Simulation summary

Formula; Space group; System; Method; Remark; Result; measured
L21 MnPd2Sn; -; -; RPA@PBEsol; doubtful: it includes the strain energy of another functional's geometry; formation energy -0.57 eV atom⁻¹; -
GaAl3P2Sb2; P-4m2; +2% uniaxial strain along [001], other dimensions held; r2SCAN; -; "mean nearest-neighbour (NN) spacing 2.509 Å; shortest P–neighbor distance in the first coordination shell 2.441 Å; maximum first-shell bond length around phosphorus 2.447 Å"; -
orthorhombic Cs2H2FCl3; Fmm2, #42; +2.4% [100] uniaxial strain; r2SCAN; -; volume per atom 28.5 Å³/atom; -
Sc2InGaN4; C2/m; -; r2SCAN+SOC; -; theoretical band-gap energy 2.13 eV; -
trigonal Mo3AlCN; P-3m1, #164; at the lattice parameters of Ti3AlCN; r2SCAN+SOC; -; D(E) averaged from about 0.4 eV below to about 0.4 eV above EF 0.762 states/eV per atom; -
V2Co3; I4/mmm; at 4 GPa; PBEsol; without LO-TO splitting; highest-frequency Γ mode without LO–TO splitting 312 cm⁻¹; -
tetragonal Ni4Ga3Ge; P4/mmm, #123; -; PBEsol; -; "D(E) averaged from about 0.2 eV below to about 0.2 eV above EF 0.418 states/eV per atom; arithmetic mean of the Voigt and Reuss shear moduli 42.06 GPa; E_VRH 116.5 GPa; elastic tensor component C11 203.7 GPa; elastic tensor component C12 151.0 GPa; elastic tensor component C13 154.3 GPa"; -
rhombohedral Mg4Rh3Ir; R-3m, #166; -; revTPSS; -; volume per atom 14.7 Å³/atom; -
cubic Pt2CuAs; Fm-3m, #225; -; LDA; -; volume per atom 14.1 Å³/atom; -
thortveitite-type Lu2Si2O7; -; -; r2SCAN; -; "mass per unit volume 6.201 g/cc; mean nearest-neighbour (NN) spacing 1.734 Å; unit-cell parameter a 6.769 Å; unit-cell parameter b 8.855 Å; unit-cell parameter c 4.734 Å; conventional unit cell angle β 102.0 °"; density = 6.23 g/cm³ (thortveitite type, monoclinic), a = 6.762, b = 8.835, c = 4.711 Å (293 K, X-ray diffraction, on the paper's own axes)
HfPtCu2; P4/mmm; -; BLYP; -; volume per atom 16.3 Å³/atom; -
tetragonal MgBeGe2P4; I-4, #82; -; rSCAN; -; theoretical minimum vertical band gap 1.622 eV; -